DFT results

[PBE] sodium chloride (NaCl): calculated min. direct gap = 5.039 eV [experiment: band gap = 8.7 eV (single crystal, direct)]
[PBEsol] ordered Mg₀.₅Zn₀.₅Te (P3m1, trigonal), (112̄0) slab, 4.4 Å film: electron affinity χ = 3.01 eV
[SevenNet-0 (machine-learned potential)] GeSi7 (R3): atomic volume = 19.1 Å^3/atom
[revTPSS] rutile TiO₂, (001) slab, 7.4 Å film: IP = 5.63 eV [experiment: ionisation energy = 7.57 eV (single crystal, (001) face, UPS work function plus XPS valence-band edge)]
[SevenNet-l3i5 (machine-learned potential)] barium indium oxide (Ba₃In₂O₆) (I4/mmm, tetragonal): atomic volume = 18.1 Å^3/atom [experiment: volume = 17.29 Å³/atom (diffraction)]
[PBE+rVV10L] ordered Bi₂Te₁.₅S₁.₅, free-standing 2D crystal: electron affinity χ = 5.11 eV
[r²SCAN] indium gallium aluminum oxide (InGa₂AlO₆) (R3, rhombohedral), substitutional Pb impurity at the Al site, 1 in 4: lattice parameter a = 5.156 Å, unit-cell edge length c = 13.69 Å, average of the 6 shortest interatomic distances from the doping site = 2.266 Å, lattice volume change on a per-atom basis = 3.718 %
[PBE+D3(BJ)] CdSnP2 (R3m), (11-20) surface, 4.2 Å film: calculated electronic band gap = 1.38 eV [experiment: bulk CdSnP2 (chalcopyrite, I-42d): band gap = 1.17 eV]
[r2SCAN+D3(BJ)] yttrium chloride (YCl₃) (C2/m, monoclinic), free-standing 2D crystal, 2 layers: mean nearest-neighbour distance = 2.641 Å, thickness excluding van der Waals radii = 8.971 Å, mean interlayer spacing ⟨d⟩ = 5.994 Å
[HSE06@PBE] AlGaAs2 (Cm), (010) surface, 11.9 Å film: IP = 5.58 eV
[LDA] GeSi₂C₂Sn (P3m1, trigonal): density of states within about 0.2 eV of the Fermi energy = 0.139 states/eV per atom, Voigt–Reuss–Hill shear modulus = 61.76 GPa, Hill-averaged Young's modulus = 159.1 GPa, c11 = 203.1 GPa, c12 = 67.94 GPa, c13 = 77.34 GPa
[PET-OMat-S (machine-learned potential)] TaNbAsP (Cm, monoclinic): compression modulus = 181 GPa
[PBE] Co₈IrAg₂Cu intermetallic (Pm, monoclinic): net magnetization = 1.12 μB per atom
[PET-MAD-S 1.6+D3(BJ) (machine-learned potential)] In₂Ga₂PSb₃ (C2, monoclinic): transverse elastic wave velocity in the polycrystal = 2.252 km/s, Debye temperature from elastic constants = 243.5 K
[LDA] NaLuS2 (R-3m), (11-20) surface, 3.8 Å film: mean nearest-neighbour distance = 2.539 Å, slab thickness between the outermost nuclei = 2.147 Å, minimum atomic pair distance r_min = 2.477 Å
[AM05] Zn₅S₂Se₂Te (I4̄m2, tetragonal), (100) slab, 4.0 Å film: IP = 5.12 eV
[r²SCAN] titanium silicide (TiSi) (P6₃/mmc, hexagonal), (101̄0) slab, 11.8 Å film (remark: doubtful: it includes the strain energy of another functional's geometry): γ_surf = 1.48 J/m²
[PET-OMAD-S (machine-learned potential)] Al₃Sb₂P (I4̄m2, tetragonal), (100) slab, 4.2 Å film: γ_surf = 0.60 J/m²
[PBE] TiIrSi2 (P21/m), (010) surface, 8.0 Å film (remark: doubtful: it includes the strain energy of another functional's geometry): γ_surf = 1.35 J/m²
[PBE] scandium indium gallium oxide (Sc₂InGaO₆) (R3, rhombohedral), substitutional Cd impurity at the Ga site, 1 in 4 (remark: doubtful: it includes the strain energy of another functional's geometry): substitutional energy = 3.61 eV
[PET-OMat-S (machine-learned potential)] SrLa₂P₂Cl₂ (Cc, monoclinic), neutral La vacancy (site 2 of 2), 28-atom cell, from the pure elements: defect formation enthalpy ΔH_f = 3.70 eV
[LDA] manganese telluride (MnTe) (P6₃/mmc, hexagonal), substitutional As impurity at the Te site, 1 in 16 (remark: doubtful): total magnetic moment per cell = 41.66 μB
[PBE] titanium cobalt germanide (Ti₄Co₇Ge₆) (Im3̄m, cubic), neutral Ge on the Co site (4-fold site), 34-atom cell: density of states within about 0.4 eV of the Fermi energy = 0.726 states/eV per atom
[PET-OMat-S (machine-learned potential)] Co3Cu (P-6m2): compression modulus = 172 GPa
[PBEsol] TiCo intermetallic (Pm3̄m, cubic): lattice parameter a = 2.936 Å [experiment: a = 2.994 Å (bcc, 298 K)]
[revPBE+D3(BJ)] In2AsSb (P-4m2): atomic volume = 31.5 Å^3/atom
[PBE+D3(BJ)] titanium tin selenide (TiSn₂Se₆) (P3̄m1, trigonal), substitutional P impurity at the Se site (site 3 of 3), 1 in 24: calculated ε(lowest unoccupied) − ε(highest occupied) = 0.000 eV
[mBJ] K2Li8TaNbO10 (P1) (remark: doubtful): orientationally averaged effective hole mass (harmonic average) = 3.008 m_e
[PBEsol] Sr₄Au₄AsPBi₂ (Imm2, orthorhombic), neutral Au vacancy (next to 2 As and 1 P), 24-atom cell: calculated ε(lowest unoccupied) − ε(highest occupied) = 0.000 eV
[SevenNet-0 (machine-learned potential)] ordered Hf₀.₂Ti₀.₈N (R3̄m, rhombohedral), substitutional C impurity at the N site (site 2 of 3), 1 in 20: substitutional energy = 1.59 eV
[r²SCAN] BaCdPF (P4/nmm, tetragonal), neutral F vacancy, 32-atom cell: average displacement of first-nearest-neighbor atoms away from the defect site = 0.110 Å, greatest distance moved by any host atom = 0.111 Å
[PBEsol] FeTi₂S₂Se₂ (C2/m, monoclinic), (001) slab, 15.7 Å film (remark: doubtful): γ_surf = 1.37 J/m²